{"compound": "B4C", "space_group": "Cm", "method": "optB88-vdW", "computed Eg^dir [eV]": 3.25, "experiment": "B4C (rhombohedral, R-3m): band gap 2.1 eV (298 K, listed as direct)"}
{"compound": "Pb4V2O21Se6", "space_group": "Fdd2, no. 43", "system": "on the r2SCAN structure", "method": "PBE0", "computed Eg^dir [eV]": 4.36}
{"compound": "antifluorite Na2Se", "space_group": "Fm-3m", "method": "r2SCAN0", "computed bandgap energy [eV]": 3.99}
{"compound": "rock-salt BaTe", "space_group": "Fm-3m", "method": "revTPSS", "cell volume per atom [Å³ per atom]": 43.6, "experiment": "volume 42.62 Å³/atom (diffraction)"}
{"compound": "Ag2KPS4", "space_group": "I-42m, no. 121", "system": "on the r2SCAN structure", "method": "CAM-B3LYP", "computed Eg^dir [eV]": 5.70}
{"compound": "inverse spinel CuFe2O4", "space_group": "Imma", "method": "hybrid DFT (HSE06)", "cell length a [Å]": 5.805, "b-axis length [Å]": 5.760, "c-axis lattice parameter [Å]": 8.830}
{"compound": "IrSi3", "space_group": "P63mc, no. 186", "method": "OFR2", "magnetic moment [μ_B/atom]": 0.00}
{"compound": "L12 Ni3Si", "method": "DFT (r2SCAN)", "heat of formation [eV per atom]": -0.44, "experiment": "formation enthalpy -149.1 kJ/mol (298 K)"}
{"compound": "MnI2", "space_group": "P-3m1", "method": "hybrid DFT (HSE06)", "computed bandgap energy [eV]": 3.74, "experiment": "MnI2 (P-3m1): band gap 4.4 eV (film, 1 layer, scanning tunnelling microscopy and spectroscopy)"}
{"compound": "Li2GeO3", "space_group": "Cmc21, no. 36", "method": "r2SCAN0", "remark": "the highest of several in any direction", "zone-center LO phonon frequency [1/cm]": 941}
{"compound": "PbFCl-type LaOCl", "method": "DFT (r2SCAN)", "heat of formation [eV per atom]": -3.49, "experiment": "formation enthalpy -1014 kJ/mol, or -3.502 eV/atom (powder, average of published experimental values)"}
{"compound": "Mo5Ge3", "space_group": "P63/mcm, no. 193", "method": "BLYP", "cell volume per atom [Å³ per atom]": 16.2}
{"compound": "PbB4O7", "space_group": "Pmn21, no. 31", "method": "MACE-MPA-0 (a learned potential that was trained on PBE), at its own relaxed structure and not DFT's", "heat of formation [eV per atom]": -2.20, "experiment": "formation enthalpy -2858 kJ/mol (298 K)"}
{"compound": "α-Ca", "method": "r2SCAN+D4", "incompressibility [GPa]": 20, "experiment": "bulk modulus 18.4 GPa (0 K)"}
{"compound": "BiMn2O5", "space_group": "Pbam", "method": "r2SCANh, Reuss's bound, as under hydrostatic pressure", "incompressibility [GPa]": 141, "experiment": "bulk modulus 138 GPa (synchrotron powder XRD in diamond anvil cell)"}
{"compound": "B2 AuCs", "method": "vdW-DF2", "cell volume per atom [Å³ per atom]": 44.1, "experiment": "volume 38.60 Å³/atom (293 K, diffraction)"}